First-principles data

tetragonal Sr2ZrSnO6 (space group P4/mmm) was studied in HSE06, where its calculated smallest valence-to-conduction band gap at the same k-point equals 4.816 eV and its median of the energy distribution of optical transitions equals 10.78 eV. rhombohedral Cu7S5SeTe (space group R3m) (at 6 GPa) was studied in r²SCAN, where its volume equals 17 Å³/atom. Within HSE06, monoclinic W2Ru4IrPt (space group C2) (C2 order) is found to have a DOS near E_F (about ±0.4 eV) of 0.319 states/eV per atom. orthorhombic Sc2BiSbO8 (space group Cmmm) was studied in r2SCAN+rVV10, where its volume equals 12 Å³/atom. Al8SiCN4S2 (space group Amm2) (-1.5% uniaxial strain along [100]) was studied in r²SCAN, where its maximum first-shell bond length around silicon equals 2.281 Å and its average lateral strain equals 0.434 %. β-gallium(II) sulfide (at 1 GPa) was studied in SevenNet-0+D3(BJ) (machine-learned potential), where its volume equals 21 Å³/atom. Experiment gives GaS (P63/mmc) at ambient pressure a volume of 21.57 Å³/atom (diffraction). Within r²SCAN, tetragonal SrPbBi2 (space group P4/mmm) is found to have a density ρ of 9.174 g/cc, a mean nearest-neighbour distance of 3.529 Å, an a of 5.200 Å, a lattice parameter c of 4.772 Å and an average nearest-neighbor distance at the 12-coordinate Pb site of 3.578 Å. Within PBEsol, tetragonal NdRu2AsP (space group I4mm) is found to have a volume of 17 Å³/atom. Within HSE06, tetragonal NaAlSiO4 (space group I-4) (I-4 order with 33% unlike pairs) is found to have a relative energy taking the I-4 atomic ordering with 100% unlike-species pairs as zero of 92.77 meV atom⁻¹. Within PBEsol, tetragonal Ag2CoNiAl4 (space group P4mm) is found to have a total magnetic moment per atom of 0.1 μ_B/atom. Within vdW-DF-C09, trigonal RuAg2Cu3 (space group P3m1) (+2.4% biaxial strain in the (0001) plane) (remark: doubtful) is found to have a total magnetic moment per atom of 0.1 μ_B/atom. monoclinic C6H14N4O6 (space group P21/c) was studied in HSE06+D3, where its volume equals 9 Å³/atom. Measurements on C6H14N4O6 (P21/c) find a volume of 8.95 Å³/atom (200 K, diffraction). Ba3CaHf2Se8 (space group P-3m1) was studied in r²SCAN, where its harmonic average of the effective mass of holes over crystal directions equals 0.756 m0. cubic AgNaVF6 (space group F-43m) was studied in PET-OMat-S (machine-learned potential), where its lowest zone-centre optic mode frequency (negative when imaginary) equals -112.6 1/cm. Within PBEsol, orthorhombic yttrium tantalate (space group Cmc21) (+3% uniaxial strain along [001]) is found to have an electron effective mass m* of 1.53 m0. Within PBEsol, trigonal Ru7RhNi2 (space group P3m1) is found to have a DOS near E_F (about ±0.2 eV) of 1.004 states/eV per atom. Within r2SCAN+D3(BJ), hexagonal tin ditelluride (space group P63mc) (-3% uniaxial strain along [0001]) (remark: doubtful) is found to have a DOS near E_F (about ±0.2 eV) of 0.345 states/eV per atom. InAl2P2Sb (space group Cm) was studied in PET-OMAD-S (machine-learned potential) (remark: without LO-TO splitting), where its highest-frequency Γ mode without LO–TO splitting equals 429 1/cm. Within PBEsol+DMFT, tetragonal Mn2Au3 (space group I4/mmm) (+3% biaxial strain in the (001) plane, other dimensions held) is found to have a largest persistent d-electron local moment in the paramagnet of 3.915 μ_B and a max. instantaneous d moment of 3.997 μ_B. Within HISS, cubic LiTaIrAl (space group F-43m) is found to have a calculated smallest valence-to-conduction band gap at the same k-point of 2.347 eV and a harmonic average of the effective mass of holes over crystal directions of 0.322 m0. Within r²SCAN, orthorhombic Cd3HgS4 (space group Pmm2) is found to have a harmonic average of the effective mass of holes over crystal directions of 0.307 m0. CaSnCl4 (space group C2/m) (+1.2% biaxial strain in the (100) plane) was studied in HSE06, where its calculated smallest valence-to-conduction band gap at the same k-point equals 3.940 eV. YSb2O4Cl (space group P4/mmm) was studied in PBEsol+SOC, where its electron effective mass m* equals 0.26 m0. ZrMnGe (space group I4/mmm) (+2.25% uniaxial strain along [001], other dimensions held) was studied in BEEF-vdW, where its total magnetic moment per atom equals 0.7 μ_B/atom.